Simulation summary

| formula | space group | case | method | remark | result | measured |
|---|---|---|---|---|---|---|
| CdGeBr6 | - | 2D sheet | HSEsol | - | electron affinity 5.18 eV | - |
| rhombohedral BeGeS3 | R3m, no. 160 | bismuth-on-germanium substitution (Bi_Ge), 1 of 7 replaced | LDA | - | calculated widest gap near the Fermi level 0.444 eV; calculated gap between filled and empty levels 0.000 eV | - |
| orthorhombic Sc3Lu2N5 | Immm, no. 71 | - | PET-OMAD-S+D3(BJ) (machine-learned potential) | - | formation energy -2.02 eV per atom | - |
| Bi2Sb2S3Te3 | - | lead-on-antimony substitution (Pb_Sb) (6-fold site) in a sheet, 1 of 4 replaced | r²SCAN | doubtful | work function 6.21 eV | - |
| hexagonal TaSiC2 (10-10) surface | P6_3mc, no. 186 | d_slab = 5.5 Å | PBE | doubtful: it includes the strain energy of another functional's geometry | surface energy 1.79 J/m² | - |
| trigonal PtS2 | P-3m1, no. 164 | 2D sheet, 1L | HSE03 | - | calculated band gap 2.54 eV | PtS2 (1T layered, P-3m1): band gap 1.03 eV (few layers, film, 3.8 nm, 77 K, STS) |
| monoclinic Ge2Sb2Te5 | Cm, no. 8 | - | r²SCAN | - | calculated band gap 0.00 eV | Ge2Sb2Te5 (phase not stated): optical gap 0.5 eV (polycrystal, optical absorption) |
| zinc-blende CdS | F-43m | (110) surface, 12.4 Å film | r²SCAN | - | mean distance to the nearest neighbour 2.503 Å; distance between the film's outermost nuclei 10.73 Å; shortest distance between two atoms 2.468 Å | - |
| orthorhombic NaGeNO (100) surface | Pca2_1, no. 29 | d_slab = 8.4 Å | MACE-MPA-0+D3(BJ) (machine-learned potential) | - | surface energy 1.22 J/m² | - |
| tetragonal Al2PtRh (110) surface | P4/mmm, no. 123 | d_slab = 11.0 Å | PBE | - | surface energy 1.17 J/m² | - |
| BCT-ZnO (100) surface | - | d_slab = 5.6 Å | WC | - | ionization potential 5.40 eV | ZnO (P63mc): ionisation energy 7.92 eV |
| Ge2STe | Cm | - | PBEsol | - | volume 22.6 Å³ per atom | - |
| W3MoSi8 | Cmmm | (010) surface, 3.9 Å film | r²SCAN | - | surface energy 2.55 J/m² | - |
| trigonal Ge | P-3m1, no. 164 | at a (0001) biaxial strain of +1.5% | PBEsol | - | lattice constant a 4.068 Å; lattice constant c 6.570 Å | - |
| Hg4STe3 | Fmm2 | - | PBE+D3(BJ) | - | volume 31.6 Å³ per atom | - |
| monoclinic In2Sc5N7 | C2/m, no. 12 | - | HSE06+D3(BJ) | - | calculated widest gap near the Fermi level 1.967 eV; calculated gap between filled and empty levels 1.967 eV | - |
| rhombohedral Zr3Si3N8 | R-3m, no. 166 | - | PBEsol | - | density 5.152 g/cm³; mean distance to the nearest neighbour 1.970 Å; lattice constant a 5.876 Å; lattice constant c 15.20 Å; mean distance from Zr to its 4 nearest neighbours 2.090 Å | - |
| orthorhombic CaSO3 | Pnma, no. 62 | - | MACE-MPA-0 (machine-learned potential) | - | shear modulus (Hill average) 27.33 GPa; Young's modulus (Hill average) 71.44 GPa; highest zone-centre vibration of the computed cell 888.6 cm⁻¹; Poisson's ratio (Hill average) 0.307; longitudinal speed of sound in a polycrystal 5.930 km/s; transverse speed of sound in a polycrystal 3.128 km/s | - |
| monoclinic PdIrMn2 | C2/m, no. 12 | neutral palladium vacancy defect (Vac_Pd), 32-site supercell, all Δμ = 0 relative to the elemental phases | PET-OMat-S (machine-learned potential) | - | formation energy 1.88 eV | - |
| monoclinic Ni2Pt2GeSi3 | Pm, no. 6 | - | PBEsol | - | lattice constant a 5.383 Å; lattice constant b 3.475 Å; lattice constant c 5.847 Å | - |
| orthorhombic MoW2Si6 | C222, no. 21 | - | PBEsol | doubtful | shear modulus (Hill average) 160.2 GPa; Young's modulus (Hill average) 391.0 GPa; Poisson's ratio (Hill average) 0.221; longitudinal speed of sound in a polycrystal 7.128 km/s; transverse speed of sound in a polycrystal 4.268 km/s; elastic Debye temperature 593.9 K | - |
| tetragonal Ru2SrAs2 (100) surface | I4/mmm, no. 139 | d_slab = 8.3 Å | LDA | - | density of states within about 0.2 eV of the Fermi level 0.839 states/eV per atom | - |
| cubic Cd4Se3S | P-43m, no. 215 | - | RPBE | - | calculated widest gap near the Fermi level 0.849 eV; calculated gap between filled and empty levels 0.849 eV | - |
| PdNiGeSi | - | (100) film, about 8 Å thick (on the ordered crystal's own axes), with Pt for the outermost Ge | PBEsol | - | density of states within about 0.2 eV of the Fermi level 0.535 states/eV per atom | - |
| In2GeCl3I3 | R3m | - | PBE | - | density 3.982 g/cm³; mean distance to the nearest neighbour 2.688 Å; lattice constant a 7.866 Å; mean distance from In to its 12 nearest neighbours 3.881 Å | - |
| RuO2 | - | (100)-oriented film, ~11 Å thick, outermost O replaced by Se | PBE | - | density of states within about 0.2 eV of the Fermi level 0.535 states/eV per atom | - |
| NbW | Cmmm | (100) surface, 9.7 Å film | PET-OMAD-S (machine-learned potential) | - | surface energy 3.32 J/m² | - |
| tetragonal CoMo2 (101) surface | I4/mcm, no. 140 | d_slab = 3.7 Å | PBEsol | - | mean distance to the nearest neighbour 2.360 Å; distance between the film's outermost nuclei 2.021 Å; shortest distance between two atoms 2.303 Å | - |
| FeCo3S8 | R-3 | - | PBEsol | - | lattice constant a 7.607 Å; lattice constant c 9.321 Å | - |
| tetragonal NiPtGeSi | P4mm, no. 99 | - | PET-OMat-S (machine-learned potential) | - | lowest optical phonon at the zone centre (negative if imaginary) 77.83 cm⁻¹ | - |
| hexagonal In2EuAs2 | P6_3/mmc, no. 194 | neutral indium self-interstitial (In_i), 30-site supercell | PBEsol | - | largest shift of a host atom 1.870 Å | - |
| t-ZrO2 (100) surface | - | d_slab = 7.2 Å | PBE0@PBE | - | calculated band gap 6.07 eV | bulk ZrO2 (tetragonal, P42/nmc): band gap 5.8 eV |